First-principles data

trigonal Mg3 S5 Se1 Zn3 (P3m1), neutral zinc-on-magnesium antisite (Zn_Mg) (site 3 of 3), 36-atom simulation cell | r2SCAN+rVV10 | theoretical largest eigenvalue gap in the neighborhood of the Fermi level: 2.328 eV | theoretical energy gap between occupied and unoccupied states: 2.328 eV
C, substitutional oxygen (O_C) in a sheet, sublattice concentration 1/32 | GFN1-xTB (tight binding) | theoretical largest eigenvalue gap in the neighborhood of the Fermi level: 0.449 eV | theoretical energy gap between occupied and unoccupied states: 0.368 eV
hexagonal C2 Si1 Zr1 (P6_3mc), scandium replacing zirconium (Sc_Zr), (0001) biaxial strain ε_∥ = +1% (ordered-cell indexing), 25% Sc | B3LYP | theoretical largest eigenvalue gap in the neighborhood of the Fermi level: 1.085 eV | theoretical energy gap between occupied and unoccupied states: 0.570 eV | total spin magnetic moment of the cell: 1 μ_B | largest local magnetic moment (spin contribution): 0.395 μ_B
andalusite (Al2SiO5), neutral oxygen monovacancy (V_O) (site 2 of 4), 32-atom simulation cell | HSE06@PBE | theoretical largest eigenvalue gap in the neighborhood of the Fermi level: 5.126 eV | theoretical energy gap between occupied and unoccupied states: 5.126 eV [experiment: undoped Al2SiO5 (andalusite, Pnnm): band gap 9.2 eV (300 K, normal-incidence specular reflectance)]
HgBrI (P-4m2), Te substituting for Br, 25% Te | HSE06@PBE (remark: doubtful) | theoretical largest eigenvalue gap in the neighborhood of the Fermi level: 0.698 eV [experiment: undoped HgBrI (alloy, Cmc21): band gap 2.7 eV (approximate absorption edge from UV-vis diffuse reflectance)]
Ge3 O9 Sb2, silicon replacing germanium (Si_Ge) in a sheet, sublattice concentration 1/6 | HSE06@PBE | theoretical largest eigenvalue gap in the neighborhood of the Fermi level: 5.629 eV | theoretical energy gap between occupied and unoccupied states: 5.629 eV
monoclinic N1 O2 Sr1 Ta1 (C2/m) | PBE | theoretical largest eigenvalue gap in the neighborhood of the Fermi level: 1.122 eV | theoretical energy gap between occupied and unoccupied states: 1.122 eV [experiment: N1 O2 Sr1 Ta1 (perovskite, I4/mcm): optical gap 2.2 eV (diffuse reflectance)]
rhombohedral Al3 In1 O6 (R3), nitrogen replacing oxygen (N_O) (4-fold site), 8.33% N doping | LDA | theoretical largest eigenvalue gap in the neighborhood of the Fermi level: 2.443 eV | theoretical energy gap between occupied and unoccupied states: 0.079 eV
cubic BAs (F-43m), selenium replacing arsenic (Se_As), sublattice concentration 1/16 | PBE+D3(BJ) | theoretical largest eigenvalue gap in the neighborhood of the Fermi level: 1.195 eV | theoretical energy gap between occupied and unoccupied states: 0.000 eV [experiment: undoped BAs (cubic (zinc blende), F-43m): band gap 1.82 eV (single crystal, 300 K, UV-visible absorption)]
tetragonal Hf3 Se8 Zr1 (P-4m2), chlorine replacing selenium (Cl_Se) (site 1 of 4), 12.5% Cl doping | r²SCAN | theoretical largest eigenvalue gap in the neighborhood of the Fermi level: 0.251 eV | theoretical energy gap between occupied and unoccupied states: 0.000 eV
monoclinic Al5 Ga1 N6 (Cm) | PBE+D3 | theoretical largest eigenvalue gap in the neighborhood of the Fermi level: 3.902 eV | theoretical energy gap between occupied and unoccupied states: 3.902 eV
trigonal Se (P3_121), neutral single vacancy (V_Se), 27-atom simulation cell | r2SCAN+D3(BJ) (remark: doubtful: it relaxed to a cell whose proportions differ from the given one's by over 8%) | theoretical largest eigenvalue gap in the neighborhood of the Fermi level: 0.675 eV | theoretical energy gap between occupied and unoccupied states: 0.165 eV [experiment: undoped Se (P3121): band gap 1.74 eV]
trigonal Ga3 N4 Y1 (P3m1), indium replacing gallium (In_Ga) (site 1 of 3), sublattice concentration 1/12 | r²SCAN | theoretical largest eigenvalue gap in the neighborhood of the Fermi level: 1.909 eV | theoretical energy gap between occupied and unoccupied states: 1.909 eV
monoclinic Al3 Ga1 O6 (Cm), neutral aluminum monovacancy (V_Al) (site 1 of 3), 30-atom simulation cell | r2SCAN+D3(BJ)-ATM | theoretical largest eigenvalue gap in the neighborhood of the Fermi level: 4.032 eV | theoretical energy gap between occupied and unoccupied states: 0.191 eV [experiment: Al3 Ga1 O6 (alloy, R-3c): band gap 7.88 eV (film, XPS energy-loss onset)]
AlN (F-43m), Zn substituting for Al, 12.5% Zn | r²SCAN | theoretical largest eigenvalue gap in the neighborhood of the Fermi level: 3.464 eV | theoretical energy gap between occupied and unoccupied states: 0.000 eV [experiment: undoped AlN (zincblende, F-43m): band gap 5.34 eV]
β-Si3N4 (P63/m), neutral N vacancy (site 2 of 2), 28-atom cell | PBEsol | theoretical largest eigenvalue gap in the neighborhood of the Fermi level: 1.199 eV | theoretical energy gap between occupied and unoccupied states: 0.000 eV [experiment: undoped Si3N4 (amorphous): band gap 5.0 eV (298 K)]
trigonal Be1 Se1 Te1 Zn1 (P3m1), aluminum replacing beryllium (Al_Be), sublattice concentration 1/9 | RPBE | theoretical largest eigenvalue gap in the neighborhood of the Fermi level: 1.647 eV | theoretical energy gap between occupied and unoccupied states: 0.000 eV
orthorhombic O3 Pb1 Sn1 (Cmcm), neutral oxygen monovacancy (V_O) (site 2 of 2), 30-atom simulation cell | optB88-vdW | theoretical largest eigenvalue gap in the neighborhood of the Fermi level: 1.288 eV | theoretical energy gap between occupied and unoccupied states: 1.288 eV [experiment: undoped O3 Pb1 Sn1 (Fd-3m): band gap 2.8 eV (powder, UV-vis diffuse reflectance)]
SnS2, sheet | PBEsol+D3(BJ) | theoretical largest eigenvalue gap in the neighborhood of the Fermi level: 1.546 eV | theoretical energy gap between occupied and unoccupied states: 1.546 eV
orthorhombic H1 Na1 O1 (Pbcm), neutral hydrogen monovacancy (V_H), 24-atom simulation cell | PBE0@PBE (remark: doubtful) | theoretical largest eigenvalue gap in the neighborhood of the Fermi level: 3.119 eV
monoclinic Hf1 S1 Se1 (P2_1/m), neutral selenium-on-sulfur antisite (Se_S), 24-atom simulation cell | HSE06@PBE | theoretical largest eigenvalue gap in the neighborhood of the Fermi level: 1.456 eV | theoretical energy gap between occupied and unoccupied states: 1.456 eV
monoclinic Ba2 O9 Sr1 Ti3 (Pm), neutral titanium-on-barium antisite (Ti_Ba) (site 2 of 2), 30-atom simulation cell | PBEsol (remark: doubtful: the moment doesn't fit the electron count, so bands are partly filled on this k-mesh) | theoretical largest eigenvalue gap in the neighborhood of the Fermi level: 1.591 eV | theoretical energy gap between occupied and unoccupied states: 0.000 eV
MgMnO2 (C2/m) | r²SCAN | theoretical largest eigenvalue gap in the neighborhood of the Fermi level: 2.177 eV | theoretical energy gap between occupied and unoccupied states: 2.177 eV
SrAlSnH (P3m1), P substituting for Sn, 1 in 9 | LDA | theoretical largest eigenvalue gap in the neighborhood of the Fermi level: 0.605 eV | theoretical energy gap between occupied and unoccupied states: 0.000 eV
MnPS3 (C2/m), V substituting for Mn, 1 in 6 | rev-vdW-DF2 | theoretical largest eigenvalue gap in the neighborhood of the Fermi level: 0.812 eV | theoretical energy gap between occupied and unoccupied states: 0.812 eV [experiment: undoped MnPS3 (C2/m): optical gap 2.94 eV (with localised transitions between d levels at lower energies, at 5 K)]
Cd2SeTe (P-4m2), neutral Te-on-Se antisite, 32-atom cell | PBE | theoretical largest eigenvalue gap in the neighborhood of the Fermi level: 0.471 eV | theoretical energy gap between occupied and unoccupied states: 0.471 eV
corundum-type In2S3, lead replacing indium (Pb_In), sublattice concentration 1/12 | PBE0 | theoretical largest eigenvalue gap in the neighborhood of the Fermi level: 0.386 eV | theoretical energy gap between occupied and unoccupied states: 0.000 eV [experiment: undoped In2S3 (β, I41/amd): band gap 2.0 eV]
orthorhombic Al1 As1 In1 Sb1 (Pmm2), neutral arsenic-on-indium antisite (As_In), 32-atom simulation cell | PBE | theoretical largest eigenvalue gap in the neighborhood of the Fermi level: 0.236 eV | theoretical energy gap between occupied and unoccupied states: 0.236 eV
Bi1 Sb1 Se3, freestanding sheet | WC | theoretical largest eigenvalue gap in the neighborhood of the Fermi level: 0.557 eV | theoretical energy gap between occupied and unoccupied states: 0.557 eV
tetragonal Hf1 O8 Ti1 Zr2 (I-4), neutral oxygen monovacancy (V_O) (3-fold site), 24-atom simulation cell | PBEsol | theoretical largest eigenvalue gap in the neighborhood of the Fermi level: 2.328 eV | theoretical energy gap between occupied and unoccupied states: 0.486 eV
α-CdP2, neutral phosphorus monovacancy (V_P) (site 1 of 2), 24-atom simulation cell | SCAN | theoretical largest eigenvalue gap in the neighborhood of the Fermi level: 0.531 eV | theoretical energy gap between occupied and unoccupied states: 0.260 eV [experiment: undoped CdP2 (phase not stated): band gap 1.93 eV (approximate)]
monoclinic Al2 Ga2 In1 N5 (Cm) | LDA | theoretical largest eigenvalue gap in the neighborhood of the Fermi level: 1.039 eV | theoretical energy gap between occupied and unoccupied states: 1.039 eV